Computed values

compound & space group & system & theory & remark & result & experiment \\
\hline
rhombohedral LiVC2O6 & R-3, #148 & - & HSEsol & - & maximum spin magnetic moment on a single atom 1.694 Bohr magnetons & - \\
BiTl2FeO6 & R3 & - & PBEsol+U & not the ground state & maximum spin magnetic moment on a single atom 4.126 Bohr magnetons & - \\
Tl2MnSnTe4 & I-42m & +2% biaxial strain in the (001) plane, other dimensions held & r²SCAN & - & maximum spin magnetic moment on a single atom 4.381 Bohr magnetons; strain energy Es 3.697 meV atom⁻¹; mean in-plane stress σ∥ (positive = tensile) 0.904 GPa & - \\
monoclinic LiCoFeO3 & C2, #5 & - & GGA-PBEsol & doubtful: it relaxed to a cell whose proportions differ from the given one's by over 8% & maximum spin magnetic moment on a single atom 3.699 Bohr magnetons & - \\
monoclinic ordered CrBr3.5Cl0.5 & Cm, #8 & lattice fixed to that of Mo2Br7Cl & r2SCAN+rVV10 & - & maximum spin magnetic moment on a single atom 2.807 Bohr magnetons & - \\
orthorhombic MnCo2B4 & Immm, #71 & ++−− spin pattern & r²SCAN & - & maximum spin magnetic moment on a single atom 2.100 Bohr magnetons & - \\
PuAl3 & Pm-3m & - & GGA-PBEsol & doubtful: the result may have an error that comes from the set-up or the analysis & maximum spin magnetic moment on a single atom 4.831 Bohr magnetons & - \\
V2Sn2S7Se & P3m1 & on the lattice of Nb2Sn2S7Se & TM & - & maximum spin magnetic moment on a single atom 1.205 Bohr magnetons & - \\
triclinic NiCO5 & P1, #1 & ++−− spin pattern & LDA+U & - & maximum spin magnetic moment on a single atom 1.457 Bohr magnetons; total energy relative to the ferromagnetically initialised calculation 0.744 meV per Ni atom & - \\
cubic CuAl2O4 & Fd-3m, #227 & -0.5% [111] uniaxial strain & HSE & - & maximum spin magnetic moment on a single atom 0.825 Bohr magnetons & - \\
monoclinic MnS6F2 & C2/m, #12 & -2.4% equibiaxial strain in (010) & r2SCAN+rVV10 & - & maximum spin magnetic moment on a single atom 4.536 Bohr magnetons; strain energy Es 6.912 meV atom⁻¹; mean in-plane stress σ∥ (positive = tensile) -2.429 GPa & - \\
tetragonal O & P42/mnm, #136 & - & HSE06+D3(BJ) & doubtful: it relaxed to a cell whose proportions differ from the given one's by over 8% & maximum spin magnetic moment on a single atom 0.830 Bohr magnetons & - \\
rhombohedral OsTlBr6 & R-3m, #166 & +0.75% [11-20] uniaxial strain & HSE & - & maximum spin magnetic moment on a single atom 2.119 Bohr magnetons & - \\
layered LiCrO2 & - & - & HSE03 & not the ground state & maximum spin magnetic moment on a single atom 2.869 Bohr magnetons & ordered moment = 2.68 μB (for Cr, neutron diffraction) \\
trigonal KCdCrBr6 & P312, #149 & +1% equibiaxial strain in (0001) & SCAN & - & maximum spin magnetic moment on a single atom 2.964 Bohr magnetons & - \\
NaTbSe2 & R-3m & +1.5% biaxial strain in the (11-20) plane & GGA-PBEsol & - & maximum spin magnetic moment on a single atom 5.757 Bohr magnetons; strain energy Es 2.639 meV atom⁻¹; mean in-plane stress σ∥ (positive = tensile) 1.159 GPa & - \\